tetragonal WMoGe2Si2 (space group P4mm); PET-MAD-S 1.6 (machine-learned potential); single-crystal elastic constant C44: 161.3 GPa; Poisson's ratio (Hill): 0.168; vL (polycrystal): 6.444 km/s; transverse elastic wave velocity in the polycrystal: 4.072 km/s; θD^el: 551.5 K
face-centered cubic Ir; PW91; single-crystal elastic constant C44: 250.2 GPa; Poisson's ratio (Hill): 0.241; vL (polycrystal): 5.388 km/s; transverse elastic wave velocity in the polycrystal: 3.146 km/s; θD^el: 424.4 K; vs experiment: C44 256 GPa (single crystal, 300 K), Poisson's ratio 0.26, longitudinal speed of sound 5.32 km/s (polycrystal), transverse speed of sound 3050 m/s (fcc), Debye temperature 430 K (fcc)
trigonal Mo3IrCuAl3 (space group P3m1); PET-MAD-S 1.6 (machine-learned potential); single-crystal elastic constant C44: 58.56 GPa
rhombohedral MgIn2GeO6 (space group R3); SevenNet-l3i5 (machine-learned potential); single-crystal elastic constant C44: 65.52 GPa; Poisson's ratio (Hill): 0.285; vL (polycrystal): 6.266 km/s; transverse elastic wave velocity in the polycrystal: 3.438 km/s; θD^el: 505.4 K
rock-salt HfN (space group Fm-3m); r²SCAN; single-crystal elastic constant C44: 131.5 GPa; Poisson's ratio (Hill): 0.254; vL (polycrystal): 6.121 km/s; transverse elastic wave velocity in the polycrystal: 3.517 km/s; θD^el: 515.6 K; vs experiment: C44 150 GPa (rock salt), Poisson's ratio 0.25 (cubic), Debye temperature 291 K (NaCl type, 298 K, diffraction, X-ray Debye-Waller factors)
trigonal Hf2TaC3 (space group P-3m1); SevenNet-l3i5 (machine-learned potential); single-crystal elastic constant C44: 185.3 GPa
trigonal Se; PBEsol+D3(BJ); single-crystal elastic constant C44: 55.83 GPa; vs experiment: C44 14.9 GPa (hexagonal, single crystal, 300 K)
Cu4In3GaO8 (space group P-3m1); MACE-MPA-0 (machine-learned potential); single-crystal elastic constant C44: 18.96 GPa
WSiC2 (space group P3m1); PET-MAD-S 1.6 (machine-learned potential); single-crystal elastic constant C44: 71.69 GPa; Poisson's ratio (Hill): 0.307; vL (polycrystal): 6.697 km/s; transverse elastic wave velocity in the polycrystal: 3.532 km/s; θD^el: 521.9 K
hexagonal HfSiC2 (space group P63mc); PET-OMat-S+D3(BJ) (machine-learned potential); single-crystal elastic constant C44: 20.93 GPa; Poisson's ratio (Hill): 0.360; vL (polycrystal): 5.676 km/s; transverse elastic wave velocity in the polycrystal: 2.655 km/s; θD^el: 377.9 K
trigonal In2AsSb (space group P3m1); GGA-PBE; single-crystal elastic constant C44: 17.41 GPa
Ba2Hf2O5S (space group I4/mmm); SevenNet-0 (machine-learned potential); single-crystal elastic constant C44: 63.71 GPa; Poisson's ratio (Hill): 0.263; vL (polycrystal): 5.767 km/s; transverse elastic wave velocity in the polycrystal: 3.270 km/s; θD^el: 425.7 K
trigonal Hg6S5Se (space group P3m1); DFT-LDA (remark: doubtful); single-crystal elastic constant C44: 13.29 GPa; Poisson's ratio (Hill): 0.394; vL (polycrystal): 3.279 km/s; transverse elastic wave velocity in the polycrystal: 1.372 km/s; θD^el: 157.2 K
hexagonal Nb3Ti2Si3 (space group P63/mcm); PET-OMAD-S (machine-learned potential); single-crystal elastic constant C44: 38.33 GPa; Poisson's ratio (Hill): 0.338; vL (polycrystal): 6.128 km/s; transverse elastic wave velocity in the polycrystal: 3.035 km/s; θD^el: 408.0 K
rhombohedral MgHgZn4S6 (space group R3m); PET-OMat-S (machine-learned potential); single-crystal elastic constant C44: 22.97 GPa; Poisson's ratio (Hill): 0.312; vL (polycrystal): 4.735 km/s; transverse elastic wave velocity in the polycrystal: 2.475 km/s; θD^el: 295.5 K
tetragonal Zr2Nb3N5 (space group I4/mmm); PET-OMat-S (machine-learned potential); single-crystal elastic constant C44: 60.14 GPa; Poisson's ratio (Hill): 0.331; vL (polycrystal): 7.227 km/s; transverse elastic wave velocity in the polycrystal: 3.636 km/s; θD^el: 537.7 K
trigonal Al4TeSe2S (space group P3m1), on the lattice of Ga4TeSe2S; MACE-MPA-0+D3(BJ) (machine-learned potential); single-crystal elastic constant C44: 9.75 GPa; Poisson's ratio (Hill): 0.283
cubic PtAl2 (space group Fm-3m), on the lattice of PtIn2; GGA-PBEsol; single-crystal elastic constant C44: 34.84 GPa
trigonal TaNb2C3 (space group P-3m1); SevenNet-0 (machine-learned potential); single-crystal elastic constant C44: 176.4 GPa
rhombohedral AlP (space group R-3m); PET-OMat-S+D3(BJ) (machine-learned potential); single-crystal elastic constant C44: 35.93 GPa; Poisson's ratio (Hill): 0.272; Vickers hardness predicted by an empirical model: 6.363 GPa; vL (polycrystal): 7.619 km/s; transverse elastic wave velocity in the polycrystal: 4.266 km/s; θD^el: 514.2 K; vs experiment: AlP (F-43m): Debye temperature 687 K (300 K); AlP (zincblende, F-43m): Knoop hardness 500 kgf/mm² (300 K)
rhombohedral ScAlO3 (space group R3c); rigid-ion Morse (force field); single-crystal elastic constant C44: 95.56 GPa; Poisson's ratio (Hill): 0.285; vL (polycrystal): 9.432 km/s; transverse elastic wave velocity in the polycrystal: 5.173 km/s; θD^el: 795.9 K; vs experiment: ScAlO3 (perovskite, Pnma): longitudinal speed of sound 10.08 km/s (isotropic aggregate), transverse speed of sound 5.72 km/s (isotropic aggregate)
In2AsBi (space group P-4m2); PET-MAD-S 1.6 (machine-learned potential); single-crystal elastic constant C44: 15.37 GPa; Poisson's ratio (Hill): 0.353; vL (polycrystal): 3.104 km/s; transverse elastic wave velocity in the polycrystal: 1.480 km/s; θD^el: 166.2 K
trigonal Ca2PbCl6 (space group P-3m1); SevenNet-0 (machine-learned potential); single-crystal elastic constant C44: 22.06 GPa
hexagonal KMgAs (space group P63mc); PET-OMat-S (machine-learned potential); single-crystal elastic constant C44: 6.79 GPa; Poisson's ratio (Hill): 0.260
In2TeSe (space group R3m); PET-OMAD-S+D3(BJ) (machine-learned potential); single-crystal elastic constant C44: 13.18 GPa; Poisson's ratio (Hill): 0.300
rhombohedral LaY4N5 (space group R-3m); PET-MAD-S 1.6 (machine-learned potential); single-crystal elastic constant C44: 109.3 GPa
fcc Pt; revTPSS; single-crystal elastic constant C44: 83.12 GPa; vs experiment: C44 76 GPa (fcc)
Pb3Ge2Sn (space group P3m1); MACE-MPA-0 (machine-learned potential) (remark: doubtful: it relaxed to a cell whose proportions differ from the given one's by over 8%); single-crystal elastic constant C44: 0.99 GPa
tetragonal MgSn5O6 (space group P4mm); SevenNet-0+D3(BJ) (machine-learned potential); single-crystal elastic constant C44: 1.26 GPa; Poisson's ratio (Hill): 0.294
hexagonal Mg2PtCd (space group P63/mmc); PET-OMAD-S (machine-learned potential); single-crystal elastic constant C44: 17.79 GPa
cubic HfZn3 (space group Pm-3m); RPBE; single-crystal elastic constant C44: 68.43 GPa; Poisson's ratio (Hill): 0.313; vL (polycrystal): 3.993 km/s; transverse elastic wave velocity in the polycrystal: 2.082 km/s; θD^el: 269.7 K
trigonal CoRh (space group P3m1); MACE-MPA-0 (machine-learned potential); single-crystal elastic constant C44: 105.3 GPa; Poisson's ratio (Hill): 0.280; vL (polycrystal): 6.125 km/s; transverse elastic wave velocity in the polycrystal: 3.384 km/s; θD^el: 478.4 K